Calculated properties

Crystal, Symmetry, Case, Functional, Remark, Result, lab value
chalcopyrite CuInS2, I-42d, "+3% biaxial strain in the (001) plane, other dimensions held", HSE06, -, theoretical band-gap energy 1.1 eV, "unstrained CuInS2 (chalcopyrite, I-42d): band gap 1.53 eV (single crystal, 300 K, spectroscopic ellipsometry)"
D019 Ni3Sn, -, -0.8% biaxial strain in the (0001) plane, r2SCAN, without LO-TO splitting, highest optical phonon frequency at Γ 273 cm⁻¹, -
LaPtIn3, "I4mm, #107", -, HSE06, -, K0 76 GPa, -
SrCu2GeP, "I4mm, #107", -, r2SCAN, -, ρλ along the c-axis 22.39 10⁻¹⁶ Ω m², -
Y2AgAuTe, "P-6m2, #187", at 6 GPa, PBEsol, -, volume per atom 24 Å³/atom, -
MnPtS4, P-1, -, PBE0, -, net magnetic moment μ 0.0 Bohr magnetons per atom, -
GeSe, Cmcm, -, LDA, -, theoretical band-gap energy 0.0 eV, "GeSe (Pnma): band gap 1.08 eV (powder, optical reflectance)"
Hf3ZrCN3, "P4/mmm, #123", -, MACE-MPA-0 (machine-learned potential), -, volume per atom 12 Å³/atom, -
ordered Sn0.5Ge1.5O3, "R3, #146", at 1.5 GPa, r2SCAN+rVV10, -, volume per atom 14 Å³/atom, -
GdTaO4, "P2/c, #13", "+2% biaxial strain in the (001) plane, other dimensions held", PET-OMat-S (machine-learned potential), without LO-TO splitting, highest optical phonon frequency at Γ 757 cm⁻¹, -
TlCdFI2, "P21/m, #11", -, rVV10, without LO-TO splitting, highest optical phonon frequency at Γ 296 cm⁻¹, -
ordered Al0.5In0.5P0.25As0.25Sb0.5, "Cm, #8", -1.5% uniaxial strain along [100], r2SCAN, without LO-TO splitting, highest optical phonon frequency at Γ 360 cm⁻¹, -
BaLa2O4, "Cmcm, #63", -, HSE12s, -, lowest zone-center optical phonon frequency (negative if imaginary) 29.93 cm⁻¹, -
CsRbAu2O4, Amm2, -, HSE06, -, theoretical band-gap energy 3.2 eV, -
Si4Ge3Sn, P3m1, -, vdW-DF2, -, "near-Fermi-level density of states (DOS, window half-width ≈ 0.2 eV) 0.048 states/eV per atom", -
Sc2HfP2, "Immm, #71", -, OFR2, -, theoretical band-gap energy 0.0 eV, -
ZrZn2, P-62m, -, SevenNet-0 (machine-learned potential), -, E_form -0.2 eV/atom, "ZrZn2 (Fd-3m): formation enthalpy -148 kJ/mol, or -0.512 eV/atom (298 K)"
Pt2B, P63/mmc, -, SevenNet-0 (machine-learned potential), doubtful: it relaxed to a cell whose proportions differ from the given one's by over 8%, volume per atom 13 Å³/atom, -
TiS3, "Cmcm, #63", +0.75% biaxial strain in the (010) plane, r2SCAN+D3(BJ), -, volume per atom 19 Å³/atom, "unstrained TiS3 (P21/m): volume 18.12 Å³/atom (293 K, diffraction)"
Sn2F3Br, "Cmcm, #63", -, HSE06, -, theoretical minimum direct band gap 3.448 eV, -
MgV3N, "Pm-3m, #221", -, PBEsol, -, volume per atom 12 Å³/atom, -
MgSiO3, "C2/m, #12", +1.6% biaxial strain in the (001) plane, HSE06+BSE, -, ground-state direct-exciton binding energy 0.806 eV; first bright exciton energy EX 5.812 eV; index of refraction n at a wavelength of 589 nm accounting for electron-hole attraction 1.749, "unstrained MgSiO3 (clinoenstatite, P21/c): refractive index 1.66 (at 589 nm)"
AgSCO3F3, "R-3, #148", -, r2SCAN+rVV10, -, theoretical band-gap energy 3.2 eV, -
AgInTeSe, I212121, -, HSE06, -, volume per atom 31 Å³/atom, -
ordered ZnMnS1.5Te0.5, "Pm, #6", -, HSE06, -, theoretical band-gap energy 1.1 eV, -
ZnIn2S2Se2, P1, -, PET-OMat-S+D3(BJ) (machine-learned potential), without LO-TO splitting, highest optical phonon frequency at Γ 307 cm⁻¹, -
ordered Ba0.25Sr0.75S, "Cmmm, #65", -, PET-OMAD-S+D3(BJ) (machine-learned potential), -, E_form -2.3 eV/atom, -
CaLaCd2, "Fm-3m, #225", on the lattice of CaLaRh2, HSE12s+SOC, -, theoretical band-gap energy 0.0 eV, -
CaIrSn, "P4/nmm, #129", at 3 GPa, r2SCAN+SOC, -, volume per atom 22 Å³/atom, -
huanzalaite (MgWO4), -, -, r2SCAN, -, a-axis length 4.685 Å; b lattice parameter 5.686 Å; lattice parameter c 4.923 Å; volumetric mass density 6.892 g/cm3; average nearest-neighbour interatomic distance 1.871 Å; angle β between the conventional lattice vectors a and c 90.51 °, "a = 4.689, b = 5.675, c = 4.928 Å (wolframite, powder x-ray diffraction, on the paper's own axes), density 6.89 g/cm³"
NaHClBr, Cm, +0.75% biaxial strain in the (100) plane, HISS+SOC, -, theoretical minimum direct band gap 6.267 eV, -
Sr2BiCl2, "I4/mmm, #139", -, PBEsol, -, K0 30 GPa, -